Calculated properties

Calculations on lithium mercury bromide (Li2HgBr4) (I-42m) with hybrid DFT (HSE06) yield a theoretical largest gap near EF of 3.658 eV and a theoretical energy gap between occupied and unoccupied states of 3.658 eV.
Calculations on a (001)-oriented surface of N2OZr2 (C2/m) (t_film = 12.2 Å) with DFT (LDA) yield an ionization energy of 5.7 eV.
Calculations on Ge2NiRu3SiZr2 (Pm) with DFT-PBEsol yield an average volume per atom of 15 Å^3/atom.
Calculations on a V_{N}[0] center (site 2 of 3) in AsIn6N5 (Cm) (vs. pure elements, 36 atoms/cell) with DFT (LDA) (remark: doubtful: it includes the strain energy of another functional's geometry) yield a formation energy of 1.8 eV.
With HSE12s, we obtain for a (110)-oriented surface of Mg-La-Al compound Mg4La5Al (P4/mmm) (t_film = 10.9 Å) a work function φ of 3.1 eV.
Calculations on a (001)-oriented surface of cadmium hexafluorozirconate (Fm-3m) (t_film = 16.9 Å) with hybrid DFT (HSE06) yield a theoretical lowest direct band-gap energy E_dir of 7.800 eV.
Calculations on a (100)-oriented surface of thorium chromium sulfide (ThCrS3) (Pnma) (t_film = 14.2 Å) with DFT-PBEsol (remark: not the ground state) yield a work function φ of 4.4 eV.
Calculations on a V_{Zr}[0] center in Li-Zr-Rh-Pb compound LiZrRhPb (F-43m) (vs. pure elements, 32 atoms/cell) with DFT (LDA) yield a formation energy of 2.2 eV.
With r2SCAN0, we obtain for a neutral S vacancy (site 2 of 3) in WMo3S3Te5 (Pm) (24-atom cell) a theoretical largest gap near EF of 1.184 eV and a theoretical energy gap between occupied and unoccupied states of 1.184 eV.
Calculations on a V_{Pd}[0] center in Pd-Au-Ag-Sn compound PdAu3Ag5Sn3 (P3m1) (vs. pure elements, 48 atoms/cell) with DFT-PBEsol yield a formation energy of 1.1 eV.
With hybrid DFT (HSE06), we obtain for a Sb_{N} center (site 5 of 5) in ordered In0.8Ga0.2N (R3m) (1 out of 15) a theoretical energy gap between occupied and unoccupied states of 0.114 eV.
Calculations on potassium gold chloride (KAuCl2) (C2/m) with GAM yield a me* of 0.65 m0.
Calculations on the Ag-Al compound Ag6Al (I4/mmm) with vdW-DF3-opt2 yield a density of states N(E) averaged over approximately EF ± 0.2 eV of 0.269 states/eV per atom.
With HSE12s+SOC, we obtain for the (010) surface of LaCoC (P21/c) (9.4 Å film) (remark: doubtful: it includes the strain energy of another functional's geometry) an E_surf of 1.1 J/m^2.
With hybrid DFT (HSE06), we obtain for a Cu_{i}[0] center in CdO6TeTi (P312) (27-site supercell) a theoretical energy gap between occupied and unoccupied states of 0.000 eV.
With r2SCAN-L, we obtain for a Si_{Al} center in A15 AlMo3 (1 out of 8) (remark: doubtful: it includes the strain energy of another functional's geometry) a substitution energy E_sub of -0.1 eV.
Calculations on the Ca-La-Au-Zn compound CaLaAuZn (F-43m) with hybrid DFT (HSE06) yield a density of states N(E) averaged over approximately EF ± 0.4 eV of 0.570 states/eV per atom.
Calculations on yttrium iron chromium silicide (YFeCrSi2) (I-4m2) with DFT-PBEsol yield an enthalpy of formation of -0.6 eV per atom.
Calculations on a two-dimensional crystal of niobium rhenium selenide (Nb3ReSe8) (Cm) (layer count 2) with HSEsol yield a theoretical band gap of 0.0 eV.
Calculations on a V_{Be}[0] center in beryllium cadmium selenide (BeCdSe2) (I-42d) (32-site supercell) with hybrid DFT (HSE06) (remark: doubtful) yield a net spin magnetic moment per cell of 0.250 μB and a largest atomic spin magnetic moment of 0.047 μB.
With DFT-PBEsol, we obtain for a V_{N}[0] center (site 3 of 6) in zirconium titanium chromium nitride (Zr2Ti3CrN6) (Amm2) (vs. pure elements, 24 atoms/cell) a formation energy of 3.2 eV.
With DFT (LDA), we obtain for a (110)-oriented surface of Ca-Ag-Ga compound CaAgGa4 (C2/m) (t_film = 5.1 Å) (remark: doubtful: it includes the strain energy of another functional's geometry) an E_surf of 0.8 J/m^2.
Measurements on undoped BaMgF4 (Cmc21) find an optical gap of 9.5 eV (absorption onset from transmission and excitation spectra). With r2SCANh, we obtain for a Zn_{Mg} center in barium magnesium tetrafluoride (Cmc21) (1 out of 4) a theoretical largest gap near EF of 7.949 eV and a theoretical energy gap between occupied and unoccupied states of 7.949 eV.
Calculations on a (100)-oriented surface of Rh-In compound Rh3In (Pmmn) (t_film = 9.0 Å) with rMS-RPBEl (remark: doubtful: it includes the strain energy of another functional's geometry) yield an E_surf of 1.5 J/m^2.